First-principles data

Within r2SCAN+rVV10, Rb2HgGePo4 [I-42m] is found to have a mass density of 7.19 g/cm3 and a cohesive energy E_c of 2.51 eV atom⁻¹.
Within r²SCAN, Hf3Co4NiB2 [P4/mbm] is found to have a computed energy band gap of 0.00 eV.
Within r2SCAN+rVV10, Rb2LiGaBr6 [Fm-3m] is found to have a net spin moment of 0.00 Bohr magnetons per atom.
MgMn5Te8 [P-3m1] was studied in r2SCAN+rVV10, where its mass density equals 5.83 g/cm3, its decomposition energy (negative if stable) equals 86 meV/atom and its cohesive energy E_c equals 3.27 eV atom⁻¹.
Within r²SCAN, Li2PdSi2 [R-3m] is found to have a mass density of 3.73 g/cm3, a cohesive energy E_c of 3.60 eV atom⁻¹ and an electronic DOS g(E_F) of 0.09 per eV per atom.
Within r2SCAN+U, RbVBr3 [P63/mmc] is found to have a mass density of 4.05 g/cm3 and a decomposition energy (negative if stable) of -34 meV/atom.
LiCu2TaSe4 [P-42m] was studied in r²SCAN, where its average volume per atom equals 25.0 Å3/atom.
YAsO3 [Pnma] was studied in r²SCAN, where its mass density equals 5.09 g/cm3, its decomposition energy (negative if stable) equals 73 meV/atom and its cohesive energy E_c equals 5.69 eV atom⁻¹.
Within HSE, ScOI [C2/m] is found to have a computed direct band gap of 3.31 eV.
Within r2SCAN+U, Y3Fe2B3O12 [Ia-3d] is found to have a bulk elastic modulus of 216 GPa.
Within r²SCAN, B4P2O11 [Cm] is found to have an electronic dielectric permittivity ε_el (r2SCAN meta-GGA) of 1.99.
Within HSE, α-PbO2-type MgH2 is found to have a computed direct band gap of 4.86 eV, a mass density of 1.47 g/cm3 and a decomposition energy (negative if stable) of -219 meV/atom. As measured, MgH2 (tetragonal, P42/mnm) has a density of 1.45 g/cm³ (298 K).
Within r2SCAN+rVV10, KCrSe2 [R-3m] is found to have a CBM spin splitting of 0.65 eV.
Within r²SCAN, Pr2Ru2I [P63/mmc] is found to have a mass density of 7.12 g/cm3, a decomposition energy (negative if stable) of 11 meV/atom and an electronic DOS g(E_F) of 0.59 per eV per atom.
PtGeF6 [R-3] was studied in r²SCAN, where its average volume per atom equals 12.7 Å3/atom.
Within r²SCAN, GdPd6Bi [Fm-3m] is found to have a ΔE_f of -0.52 eV atom⁻¹.
Li3PS4 [Pmn21] was studied in r²SCAN, where its bulk elastic modulus equals 34 GPa.
Cs2AgAuCl6 [I4/mcm] was studied in HSE, where its computed energy band gap equals 1.96 eV.
U2As [Pnma] was studied in r²SCAN, where its computed energy band gap equals 0.00 eV.
KFeO2 [Ima2] was studied in r2SCAN+U, where its net spin moment equals 0.00 Bohr magnetons per atom.
Li2CuO2 [P21/c] was studied in r2SCAN+rVV10, where its ΔE_f equals -1.44 eV atom⁻¹. Measurements on Li2CuO2 (Immm) find a formation enthalpy of -778.2 kJ/mol (powder, 298 K, oxide melt drop solution calorimetry).
Within r2SCAN+rVV10, Ac2S3 [Pnma] is found to have a mass density of 6.63 g/cm3, a decomposition energy (negative if stable) of -91 meV/atom and a cohesive energy E_c of 5.94 eV atom⁻¹. In experiments on Ac2S3 (bcc, I-43d), the density is 6.75 g/cm³.
Within r²SCAN, VOBr [Pmmn] is found to have a net spin moment of 0.00 Bohr magnetons per atom.
ordered Rb0.5K0.5LiO [P4/nmm] was studied in r²SCAN, where its mass density equals 3.30 g/cm3, its decomposition energy (negative if stable) equals 26 meV/atom and its cohesive energy E_c equals 3.26 eV atom⁻¹.
ordered Cs0.5Rb0.5At [I41/amd] was studied in r²SCAN, where its mass density equals 4.50 g/cm3 and its decomposition energy (negative if stable) equals 8 meV/atom.
Within r2SCAN+rVV10, KCuO2 [Cmcm] is found to have a mass density of 3.35 g/cm3, a decomposition energy (negative if stable) of -63 meV/atom and a cohesive energy E_c of 3.85 eV atom⁻¹.
Within r²SCAN, CaNiAl4 [Cmcm] is found to have a net spin moment of 0.00 Bohr magnetons per atom.
ordered Cs0.75Li0.25Sn [Cmc21] was studied in r²SCAN, where its mass density equals 3.98 g/cm3, its decomposition energy (negative if stable) equals 24 meV/atom and its cohesive energy E_c equals 2.48 eV atom⁻¹.
Li3AlS3 [C2] was studied in r2SCAN+rVV10, where its decomposition energy (negative if stable) equals 36 meV/atom.
YbNiBeSi2 [I-4m2] was studied in r²SCAN, where its net spin moment equals 0.00 Bohr magnetons per atom.
Mo3Te3Se [R-3] was studied in r2SCAN+rVV10, where its average volume per atom equals 24.8 Å3/atom.
Within r2SCAN+U, dolomite-type LuCr(BO3)2 (remark: the magnetic order is undecided) is found to have a net spin moment of 0.30 Bohr magnetons per atom.